MS2 gives L10 iron platinum (P4/mmm) (remark: in its own antiferromagnetic order) a net magnetic moment μ of 0.0 μB per atom. Experimentally, it has a net moment of 1.7 μB/atom.
rVV10 predicts that titanium(II) bromide (P-3m1) (remark: in its own antiferromagnetic order) has a net magnetic moment μ of 0.0 μB per atom.
PBE+D3 predicts that manganese distannide (I4/mcm) (remark: in its own antiferromagnetic order) has a net magnetic moment μ of 0.0 μB per atom.
r2SCANh predicts that C14 LaOs2 has a net magnetic moment μ of 0.1 μB per atom.
revPBE predicts that B19 TiPd (Pmma) has a net magnetic moment μ of 0.0 μB per atom.
B3LYP predicts that KEuPSe4 (P21/m) has a net magnetic moment μ of 1.0 μB per atom.
PBE+D3 gives calcite-type nickel(II) carbonate (remark: D3 may have made this false; in its own antiferromagnetic order) a net magnetic moment μ of 0.0 μB per atom.
BLYP gives CaCuP2O7 (P2_1/c) (remark: in its own antiferromagnetic order) a net magnetic moment μ of 0.0 μB per atom.